Calculated properties

W3VS8 (space group P-6m2, #187), (0001) in-plane biaxial strain of -2.25%, no out-of-plane cell relaxation by PBE+D3(BJ) -> net magnetic moment μ 0.06 μB/atom
Cr3CoAg3O8 (space group C2/m, #12) by r²SCAN -> net magnetic moment μ 0.13 μB/atom
SrCo4InO7 (space group Cmc2_1, #36) by PBE+U -> net magnetic moment μ 0.08 μB/atom
NaNiMn3O8 (space group Cm, #8) by r²SCAN -> net magnetic moment μ 0.77 μB/atom
EuNiIn4 (space group P2_1/m, #11) by PBE+U -> net magnetic moment μ 0.00 μB/atom
InVTe4 (space group P-6m2, #187) by PBE+D3(BJ) -> net magnetic moment μ 0.24 μB/atom
spinel nickel germanate, +1.5% (001) biaxial strain by PBEsol+U -> net magnetic moment μ 0.57 μB/atom
L21 Cu2CoSn, at 4 gigapascals by PBEsol -> net magnetic moment μ 0.18 μB/atom
FeSb2 (space group Pnnm), on the lattice of RuSb2 by PBEsol -> net magnetic moment μ 0.27 μB/atom
L12 Fe3Pt (space group Pm-3m, #221) by PBEsol -> net magnetic moment μ 2.11 μB/atom [measured: saturation moment per atom = 2.24 μB (Cu3Au type, 0 K, ordered state)]
SrV2P4O14 (space group P-1, #2) by PBEsol+U -> net magnetic moment μ 0.19 μB/atom
tetragonal perovskite SRO (space group I4/mcm, #140), +2.4% strain along the [110] axis, no transverse cell relaxation by LDA -> net magnetic moment μ 0.16 μB/atom [measured: unstrained SrRuO3 (GdFeO3-type orthorhombic perovskite, Pnma): saturation moment per atom = 0.32 μB (approximate)]
corundum-type V2O3 (space group R-3c) by PBE -> net magnetic moment μ 0.45 μB/atom
rutile vanadium dioxide by PBEsol -> net magnetic moment μ 0.33 μB/atom
VCoP2S6 (space group C2, #5) by r²SCAN+rVV10 -> net magnetic moment μ 0.00 μB/atom
Fe5Pt2Ni3 (space group P4/mmm), -1% biaxial strain in the (001) plane by WC -> net magnetic moment μ 1.58 μB/atom
Ba4Co6WO16 (space group I-4m2, #119) by PBE+U -> net magnetic moment μ 0.52 μB/atom
Cs2K4Ni2O5 (space group P4_2/mnm, #136) by r²SCAN -> net magnetic moment μ 0.00 μB/atom
ordered MnNi2In0.5Ga0.5 (space group R-3m, #166), -3.6% uniaxial strain parallel to [1-100] by PBEsol -> net magnetic moment μ 1.02 μB/atom [measured: unstrained MnNi2In0.5Ga0.5 (alloy, Fm-3m): saturation moment per atom = 1.034 μB (6 K, SQUID magnetometry)]
Zr2Fe3Ge (space group P6_3/mmc, #194), -3.6% (0001) biaxial strain by PBE -> net magnetic moment μ 0.66 μB/atom
Ti3Se4 (space group C2/m, #12) by PBEsol -> net magnetic moment μ 0.00 μB/atom
CsBaMnO3 (space group Cmce, #64) by PBE+U -> net magnetic moment μ 0.67 μB/atom
Li4Cr2O5 (space group Fddd, #70) by PBE+U -> net magnetic moment μ 0.00 μB/atom
Mn2CoNiP2 (space group P21/m), +3% shear strain between [001] and [010] by PBEsol -> net magnetic moment μ 0.84 μB/atom
AgLiMnS2 (space group I-4m2, #119), constrained to the AgLiZnS2 lattice by LDA -> net magnetic moment μ 0.85 μB/atom
CoCu (space group P-6m2) by LAK (remark: doubtful) -> net magnetic moment μ 0.87 μB/atom
Ba2TiMnO6 (space group P4/mmm, #123) by PBEsol (remark: not the ground state) -> net magnetic moment μ 0.30 μB/atom
Cu3Co (space group Cmmm, #65) by PBE -> net magnetic moment μ 0.35 μB/atom
PbVNAs (space group P3m1, #156) by r²SCAN+rVV10 -> net magnetic moment μ 0.31 μB/atom
MnFe2Pd3Ni6 (space group Pmm2, #25) by PBE -> net magnetic moment μ 1.20 μB/atom
CoZnO2 (space group P3m1, #156), -0.75% (0001) biaxial strain by PBE (remark: not the ground state) -> net magnetic moment μ 0.75 μB/atom
NbMnSi (space group P-62m, #189) by LDA -> net magnetic moment μ 0.17 μB/atom